Compound & Space group & Case & Theory & Result & experiment \\
\hline
chromium oxyhydroxide (CrO(OH)) & Pnma & - & DFT (PBE) & magnetic moment 0.00 μB/atom & - \\
neptunium tetrafluoride (NpF4) & I422 & - & r2SCAN meta-GGA & D_calc 7.51 g/cm^3; E_compound − E_competing phases 18 meV/atom; atomisation energy per atom 5.56 eV/atom & NpF4 (monoclinic, ZrF4 type, C2/c): density = 6.8 g/cm³ \\
Y2Co9Ni6Cu2 intermetallic & C2/m & - & r2SCAN meta-GGA & atomic volume 12.6 Å3/atom & - \\
Mg3Cd2O4(OH)2 & P-3m1 & - & r2SCAN+rVV10 & D_calc 5.07 g/cm^3; E_compound − E_competing phases 44 meV/atom; atomisation energy per atom 4.32 eV/atom & - \\
HfNi12Ga3 & P4/mmm & - & r2SCAN meta-GGA & calculated energy band gap 0.00 eV & - \\
Cs2NaLuCl6 & P-3m1 & - & r2SCAN+rVV10 & formation enthalpy -2.48 eV/atom & Cs2NaLuCl6 (ideal cryolite (elpasolite), cubic, Fm-3m): formation enthalpy = -2390 kJ/mol (single crystal, 298 K, solution calorimetry with thermochemical cycle) \\
ScMgIn intermetallic & P3m1 & compare: mixture & RPBE & RPBE equilibrium volume 23.27 Å3/atom; RPBE enthalpy of formation ΔHf at 0 K -0.254 eV/atom & - \\
Sr2TaMoO6 (strontium tantalum molybdenum oxide) & I4/m & - & HSE06 hybrid DFT & atomic volume 13.0 Å3/atom & - \\
Th2N2S & P-3m1 & - & r2SCAN meta-GGA & D_calc 8.96 g/cm^3; E_compound − E_competing phases -294 meV/atom; atomisation energy per atom 7.16 eV/atom & density = 9.04 g/cm³ (Ce2O2S type, X-ray density, X-ray diffraction) \\
body-centered cubic silver orthophosphate & - & - & r2SCAN meta-GGA & D_calc 6.37 g/cm^3; atomisation energy per atom 4.14 eV/atom & density = 6.37 g/cm³ (cubic, 298 K) \\
InCr2VS6 & R-3 & - & r2SCAN+rVV10 & calculated min. direct gap 0.90 eV & - \\
Be2PtS3 (beryllium platinum sulfide) & P4_2/mmc & - & HSEsol & magnetic moment 0.00 μB/atom & - \\